Computed values

Formula & Symmetry & Theory & Remark & Theoretical band gap E$_g$ [eV] & experiment \\
\hline
magnesium nitride chloride (Mg$_2$NCl) & No. 166 & HSE & - & 3.65 & - \\
trirutile VTa$_2$O$_6$ & - & HSE & - & 1.62 & - \\
Mn$_8$Rb$_7$F$_{23}$ & No. 38 & r²SCAN+U & - & 3.49 & - \\
NbRb$_2$SCl$_5$ & No. 8 & r²SCANh & - & 2.96 & - \\
InSc$_2$C MAX phase & - & r²SCAN & - & 0.00 & - \\
Ba3Bi2O6 & R-3 & GGA-PBE & - & 2.92 & - \\
BeNa$_2$CsCl$_5$ & No. 140 & HSE & - & 6.01 & - \\
Ru2SnGe2 & P-4c2 & HSE & - & 0.81 & - \\
Cu$_2$SrGeSe$_4$ & No. 40 & r²SCAN+rVV10 & - & 0.92 & - \\
AgCaBr$_3$ & No. 164 & DD-r²SCANH with spin-orbit coupling & - & 4.24 & - \\
strontium metaphosphate (SrP$_2$O$_6$) & No. 43 & DD-r²SCANH with spin-orbit coupling & - & 10.10 & SrP2O6 (amorphous): optical gap = 6.8 eV (VUV transmission edge) \\
Zn$_3$Cu$_2$La & No. 191 & r²SCAN & - & 0.00 & - \\
AlPO$_4$·H$_2$O & No. 1 & DD-r²SCANH & - & 10.09 & - \\
Cs3NbSe4 & I-43m & HSE & - & 2.84 & - \\
CsRhF4 & C2/c & HSE & - & 2.69 & - \\
barium lithium fluoride (LiBaF$_3$) & No. 194 & DD-r²SCANH with spin-orbit coupling & - & 12.28 & LiBaF3 (Pm-3m): band gap = 9.8 eV \\
MoBe2 & Fd-3m & r²SCAN & - & 0.00 & - \\
Fr$_2$LiOsC$_6$N$_6$ & No. 225 & r²SCAN+rVV10 & - & 0.00 & - \\
CaSr$_2$AsN & No. 74 & DD-RSH-CAM with spin-orbit coupling & - & 1.26 & - \\
dinickel diphosphate (Ni$_2$P$_2$O$_7$) & No. 12 & HSE & - & 5.31 & - \\
thallium gallium selenide (TlGaSe$_2$) & No. 119 & HSE & - & 1.45 & TlGaSe2 (C2/c): band gap = 1.93 eV (indirect) \\
CuBi$_2$CsS$_4$ & No. 36 & GGA-PBE & - & 0.54 & - \\
HfSr$_2$S$_4$ & No. 139 & HSE06 with spin-orbit coupling & - & 1.34 & - \\
Ba2AuI4Br & C2/m & HSE & - & 4.29 & - \\
Ru$_3$Ta & No. 225 & r²SCAN & - & 0.00 & - \\
tellurium(IV) oxide (TeO$_2$) & No. 92 & DD-r²SCANH with spin-orbit coupling & - & 5.15 & TeO2 (Pbca): optical gap = 3.7 eV (optical absorption) \\
PbSbO2I & I4mm & r²SCAN+rVV10 & - & 1.71 & PbSbO2I (alloy, I4/mmm): band gap = 2.48 eV (UV/Vis diffuse reflectance) \\
NiPaP & No. 109 & r²SCAN & - & 0.00 & - \\
YNdO$_3$ & No. 36 & HSE & 4f levels left out & 4.31 & - \\
chlorine difluoride (ClF$_2$) & No. 2 & HSE & - & 4.31 & - \\
MnNaP & No. 62 & r²SCAN+rVV10 & - & 1.20 & - \\
TcMoLi$_2$O$_6$ & No. 146 & r²SCAN & - & 0.79 & - \\